compound & symmetry & system & method & remark & result & lab value \\
\hline
MoTe2 (molybdenum ditelluride) & - & two-dimensional (2D) nanosheet & PW91 & - & calculated direct gap Eg,dir 1.203 eV & - \\
CuMnO2 & P-1 & +1.2% biaxial strain in the (100) plane & PET-OMat-S (machine-learned potential) & - & volume per atom 12.3 Å3/atom & unstrained CuMnO2 (C2/m): volume = 11.38 Å³/atom (diffraction) \\
In2AlN3 & Cmc2_1, orthorhombic & ε_biax = -2.4% in the (100) plane & GLLB-SC & - & electron band mass 0.17 m_e & - \\
zinc-blende gallium nitride & - & - & PBE & - & mass density 5.912 g/cm3; ⟨dNN⟩ 1.969 Å; cell parameter a 4.548 Å; mean distance d_avg of the 4 nearest atoms from the N site 1.969 Å & density = 6.095 g/cm³ (zincblende), a = 4.5 Å (cubic) \\
Al3P2As & P3m1, trigonal & (0001) biaxial strain, ε∥ = +2.4%, ε⊥ = 0 & revPBE+D3(BJ) & - & electron band mass 0.33 m_e & - \\
wurtzite GaP & P63mc & - & GW (G₀W₀@PBE) & - & calculated direct gap Eg,dir 2.046 eV & GaP (P63mc): band gap = 2.19 eV (nanostructure, film, 10 K, photoluminescence excitation) \\
39R-silicon carbide & R3m, rhombohedral & +2.25% axial strain in the [0001] direction & PBEsol & - & harmonic average of the effective mass of holes over crystal directions 0.706 m_e; strain energy 8.443 meV atom⁻¹; uniaxial stress σ (positive in tension) 11.54 GPa & SiC (6H, P63mc): hole mass = 1 m_e (p-type, Hall measurements) \\
ZrCoNiSi2 & I-4m2, tetragonal & - & PW91 & - & magnetic moment per atom 0.10 Bohr magnetons per atom & - \\
lanarkite (Pb2SO5) & - & ε_biax = +2% in the (001) plane & SCAN & - & volume per atom 15.7 Å3/atom & unstrained Pb2SO5 (C2/m): volume = 15.39 Å³/atom (diffraction) \\
Ge2SSe & Pmn21 & - & revTPSS & doubtful: it includes the strain energy of another functional's geometry & heat of formation -0.28 eV per atom & - \\
B2 ScPt & Pm-3m, cubic & - & rev-vdW-DF2 & - & heat of formation -1.25 eV per atom & formation enthalpy = -209.6 kJ/mol \\
theta-tantalum nitride & - & - & optB88-vdW & - & density of electronic states g(E) within roughly 0.2 eV on either side of the Fermi level 0.031 states/eV per atom & - \\